Computed values

Compound; Space group; System; Theory; Volume per atom [A^3/atom]; observed
CoIrW; Imm2; -; PET-OMat-S (machine-learned potential); 14; -
IrNi2Ru3; P3m1; -; GGA-PBEsol; 13; -
BaBi2LaNi2; P-3m1; -; optPBE-vdW; 28; -
Al2BGaP4; P3m1; -; GFN1-xTB (tight binding); 19; -
BaBr2SrTe; P2/m; -; PBEsol+D3(BJ); 36; -
CGe3Pb2; Cm; at a pressure of 4 GPa; GGA-PBEsol; 22; -
L12 HfPt3; Pm-3m; -; rSCAN; 16; HfPt3 (P63/mmc): volume 15.83 Å³/atom (diffraction)
CaLa2NSi; P4/mmm; -; r²SCAN; 24; -